DFT results

At the LDA level, Bi3SbS2Te4 (space group Cm) shows a mean atomic volume of 29.5 Å3/atom. According to r²SCAN, galena (PbS) (space group Fm-3m) (at 1.5 GPa) has a cell length a of 5.926 Å, a mass per unit volume of 7.637 g/cm^3, a mean nearest-neighbour distance of 2.963 Å, a shortest center-to-vertex distance in the Pb coordination polyhedron of 2.963 Å, a distance from Pb to its farthest first-shell neighbor of 2.963 Å and a relative change in volume ΔV/V_0 of -2.429 %. As measured, PbS (Fm-3m) at ambient pressure has a = 5.94 Å (300 K). As measured, PbS (galena, Fm-3m) at ambient pressure has a density of 7.597 g/cm³ (298 K). According to vdW-DF-C09, zinc-blende cadmium selenide (space group F-43m) ([001] axis strained uniaxially by -3%) has a strain energy of 1.448 meV per atom and a σ (uniaxial, tension positive) of -0.566 GPa. At the GGA-PBEsol level, ordered Sn0.75Si0.25Se2 (space group C2/m) (lattice fixed to that of Ti3SiSe8) shows an electronic DOS in a window of about ±0.4 eV centered on the Fermi energy of 0.307 states/eV per atom. According to PBE+D3(BJ), ordered WSe1.25Te0.75 (space group P3m1) has a mass per unit volume of 9.772 g/cm^3, a mean nearest-neighbour distance of 2.602 Å, a cell length a of 3.359 Å, a unit-cell parameter c of 26.31 Å and a mean bond length between the W site and its 6 nearest neighbours of 2.609 Å. At the GGA-PBE level, rhombohedral BiFeO3 (space group R3c) (remark: not the ground state) shows a cell length a of 5.570 Å, a unit-cell parameter c of 13.87 Å, a mass per unit volume of 8.361 g/cm^3, a mean nearest-neighbour distance of 2.060 Å, a shortest center-to-vertex distance in the Bi coordination polyhedron of 2.360 Å and a distance from Bi to its farthest first-shell neighbor of 2.473 Å. When it is measured, a = 5.58, c = 13.874 Å (rhombohedral R3c, powder, XRD Rietveld) and the density is 8.33 g/cm³ (rhombohedral R3c, powder, X-ray density, XRD Rietveld). At the GGA-PBE level, Zr2IrAuSn2 (space group R3m) (remark: doubtful: it includes the strain energy of another functional's geometry) shows a formation energy of -0.69 eV atom⁻¹. At the GGA-PBE level, ordered Ge0.2Si0.8C (space group I-4) (-3% [110] uniaxial strain, lateral dimensions fixed) shows a hole effective mass m_h* harmonically averaged over directions of 0.492 mₑ. At the rev-vdW-DF2 level, PtPdSe4 (space group P2/m) shows a mean atomic volume of 20.2 Å3/atom. According to PET-OMat-S (machine-learned potential), Cs2KHoCl6 (space group Fm-3m) has a mean atomic volume of 36.2 Å3/atom. At the PBE+D3(BJ) level, β-silicon nitride (space group P6_3/m) ((10-10) in-plane biaxial strain of -0.5%) shows a hole effective mass m_h* harmonically averaged over directions of 0.991 mₑ. At the MACE-MPA-0 (machine-learned potential) level, CdV2Se4 (space group Fd-3m) shows a lowest optical-branch frequency at the BZ center (negative for an imaginary mode) of -34.79 cm⁻¹. At the GW (G₀W₀@PBE) level, ordered W0.5Mo0.5S1.5Se0.5 (space group P3m1) ((0001) in-plane biaxial strain of -2.25%, no out-of-plane cell relaxation) (remark: doubtful) shows a calculated lowest direct bandgap of 1.878 eV. According to LDA, a 2D form of ordered InSe0.5S0.5 (+2% in-plane biaxial strain) (remark: doubtful) has an electron affinity of 4.95 eV. According to GGA-PBE, In3P2As (space group C222) (+1% uniaxial strain along [010]) has a cell length a of 6.013 Å, a unit-cell parameter b of 18.27 Å, a unit-cell parameter c of 6.017 Å, a mass per unit volume of 4.837 g/cm^3, a mean nearest-neighbour distance of 2.603 Å and a shortest center-to-vertex distance in the In coordination polyhedron of 2.590 Å. At the GGA-PBE level, SnPb2S3 (space group Immm) (+1.5% biaxial strain in the (001) plane) shows a lowest optical-branch frequency at the BZ center (negative for an imaginary mode) of -92.02 cm⁻¹. According to GGA-PBE, Mg2ZrO4 (space group Fd-3m) has a lowest optical-branch frequency at the BZ center (negative for an imaginary mode) of 153.9 cm⁻¹, a one-third of the trace of the high-frequency dielectric tensor of 3.635, a static refractive index n(0) averaged over directions of 1.907 and a birefringence (n_e − n_o) of 0.000. At the MACE-MPA-0 (machine-learned potential) level, Ba2ScTaO6 (space group P4/mmm) shows an isotropic shear modulus μ (Hill approximation) of 90.91 GPa, a Hill-averaged Young's modulus of 226.2 GPa, a c11 of 290.4 GPa, a c12 of 90.58 GPa, a c13 of 81.45 GPa and a c33 of 242.5 GPa. According to GGA-PBEsol, orthorhombic LaTiO3 (space group Pnma) has a mass per unit volume of 6.473 g/cm^3, a mean nearest-neighbour distance of 2.087 Å, a cell length a of 5.585 Å, a unit-cell parameter b of 7.826 Å, a unit-cell parameter c of 5.511 Å and a mean bond length between the Ti site and its 6 nearest neighbours of 1.998 Å. Measurements on it find a = 5.616, b = 7.915, c = 5.634 Å (diffraction, on the paper's own axes). According to GGA-PBEsol, BiSb3SeTe5 (space group Imm2) (+0.75% biaxial strain in the (001) plane) has an electronic DOS in a window of about ±0.2 eV centered on the Fermi energy of 0.583 states/eV per atom, a strain energy of 0.851 meV per atom and an average in-plane stress (tensile positive) of 0.566 GPa. At the PET-MAD-S 1.6+D3(BJ) (machine-learned potential) level, LiNbO3-type lithium tantalate ([11-20] axis strained uniaxially by -0.75%) shows a lowest optical-branch frequency at the BZ center (negative for an imaginary mode) of 147.9 cm⁻¹. At the MACE-MPA-0 (machine-learned potential) level, OsMnCoSi (space group F-43m) (remark: without LO-TO splitting) shows a highest Γ-point phonon frequency of 291 cm⁻¹. According to SevenNet-0 (machine-learned potential), K2MgH4 (space group I4/mmm) has a mean atomic volume of 16.0 Å3/atom. Measurements on it find a volume of 15.82 Å³/atom (diffraction). According to GGA-PBE, ordered Sn1.5Ge0.5SiN4 (space group Pm) ((010) in-plane biaxial strain of -0.8%) (remark: doubtful) has a hole effective mass m_h* harmonically averaged over directions of 1.681 mₑ. At the SCAN level, zinc-blende cadmium oxide ((110) in-plane biaxial strain of +2%) shows a calculated band gap E_g of 0.00 eV. When unstrained CdO (Fm-3m) is measured, the optical gap is 2.5 eV. According to GGA-PBEsol, ordered BaZr0.5Ti0.5O3 (space group P4/mmm) ((001) in-plane biaxial strain of +3%) has a hole effective mass m_h* harmonically averaged over directions of 1.248 mₑ and an average in-plane stress (tensile positive) of 9.098 GPa. According to GGA-PBEsol, zinc-blende GaAs (space group F-43m) (+2% biaxial strain in the (110) plane) has a mass per unit volume of 5.141 g/cm^3, a mean nearest-neighbour distance of 2.464 Å, a shortest center-to-vertex distance in the As coordination polyhedron of 2.464 Å, a distance from As to its farthest first-shell neighbor of 2.488 Å and a relative change in the (110) interplanar spacing of -0.985 %. In the lab, unstrained GaAs (zincblende, F-43m) shows a density of 5.316 g/cm³ (300 K). According to GW (G₀W₀@PBE), ordered BeSe0.75S0.25 (space group P-43m) has a calculated lowest direct bandgap of 3.683 eV. According to r²SCAN, rock-salt lanthanum antimonide ((001) in-plane biaxial strain of +1%) has a strain energy of 3.052 meV per atom and an average in-plane stress (tensile positive) of 1.350 GPa. At the PBE+rVV10L level, AgNiAsCl (space group R3m) shows a mean atomic volume of 18.2 Å3/atom. According to PBE+D3, ordered Sn0.5Si0.5Se2 (space group P2) has a mean atomic volume of 28.9 Å3/atom. According to PBEsol0, In4Al2P3As3 (space group P3m1) has a calculated lowest direct bandgap of 1.758 eV.